Calculated properties

Q: What does DFT (r2SCAN) give for WNbTiN₃ [#6]?
A: The volume is 10.2 Å^3/atom.

As measured, CoPt (P4/mmm) has a volume of 13.34 Å³/atom (diffraction).
Q: What does WC give for CoPt [Pm-3m]?
A: The volume is 13.2 Å^3/atom.

Task: estimate the Stillinger-Weber (force field) result for Hg3Zn5Se8 [Pm] (+1% biaxial strain in the (001) plane).
Answer: volume 24.9 Å^3/atom

Task: estimate the RPBE result for HTaO₃ [#148].
Answer: volume 11.6 Å^3/atom